Calculated properties

- rhombohedral Ni3Se2(10-10) surface, 8.6 Å thick: DFT-LDA density of states within about 0.2 eV of the Fermi level 0.642 states/eV per atom
- TiIr4Al5(110) surface (P4/mmm, no. 123), 6.2 Å thick: DFT (r2SCAN) mean distance to the nearest neighbour 2.557 Å, distance between the film's outermost nuclei 4.480 Å, shortest distance between two atoms 2.490 Å
- Pt18Ge11As (Amm2, no. 38): rev-vdW-DF2 density of states within about 0.4 eV of the Fermi level 0.400 states/eV per atom
- YF3 (P-3c1): DFT (PBEsol) volume 11 Å³ per atom [lab value: YF3 (Pnma): volume 11.96 Å³/atom (diffraction)]